{"compound": "TaMo7N8", "space_group": "P3m1", "method": "MACE-MPA-0 (machine-learned potential)", "K0 [GPa]": 371}
{"compound": "CdHgZnS3", "space_group": "Imm2", "method": "SevenNet-l3i5 (machine-learned potential)", "K0 [GPa]": 56}
{"compound": "ZnO", "space_group": "R-3m", "system": "on the lattice of NiO", "method": "PET-OMat-S (machine-learned potential)", "K0 [GPa]": 227, "measured": "unstrained ZnO (zincite, P63mc): bulk modulus = 142.6 GPa (single crystal, 298 K, adiabatic, constant electric field)"}
{"compound": "ordered GeTe0.25Se0.75", "space_group": "R3m", "method": "PET-OMAD-S (machine-learned potential)", "K0 [GPa]": 38, "measured": "GeTe0.25Se0.75 (alloy, P63mc): bulk modulus = 20 GPa (synchrotron powder XRD in a diamond anvil cell)"}
{"compound": "ordered CdS0.5Se0.5", "space_group": "R-3m", "method": "PBEsol", "K0 [GPa]": 78}
{"compound": "YGaAl2N4", "space_group": "P-42m", "method": "PBEsol", "K0 [GPa]": 165}
{"compound": "ScInN2", "space_group": "P4/mmm", "method": "PBEsol", "K0 [GPa]": 194}
{"compound": "Mg3Sb2", "space_group": "P-3m1", "method": "PBEsol+SOC", "K0 [GPa]": 45, "measured": "bulk modulus = 38 GPa (trigonal CaAl2Si2-type, 300 K, equation of state fit to powder XRD)"}
{"compound": "alpha-ZrSi", "space_group": "Pnma", "method": "PBEsol", "K0 [GPa]": 152}
{"compound": "In3PAsSb", "space_group": "P3m1", "method": "MACE-MPA-0 (machine-learned potential)", "K0 [GPa]": 49}
{"compound": "ordered PbHf0.5Ti0.5O3", "space_group": "R3m", "method": "PBEsol", "K0 [GPa]": 144}
{"compound": "ordered YSc0.5Al0.5N2", "space_group": "R-3m", "method": "PET-OMAD-S (machine-learned potential)", "K0 [GPa]": 184}
{"compound": "MnZnO2", "space_group": "Cm", "method": "rigid-ion Morse (force field)", "remark": "doubtful", "K0 [GPa]": 114}
{"compound": "wurtzite InSb", "method": "PET-OMat-S+D3(BJ) (machine-learned potential)", "K0 [GPa]": 38, "measured": "InSb (zincblende, F-43m): bulk modulus = 47.4 GPa"}
{"compound": "InGaS2", "space_group": "R3m", "method": "PET-OMat-S+D3(BJ) (machine-learned potential)", "K0 [GPa]": 31}
{"compound": "CdMnTe2", "space_group": "P3m1", "method": "SevenNet-0 (machine-learned potential)", "remark": "not the ground state", "K0 [GPa]": 35, "measured": "Cd0.5Mn0.5Te (alloy, zincblende, F-43m): bulk modulus = 40 GPa (ultrasonic)"}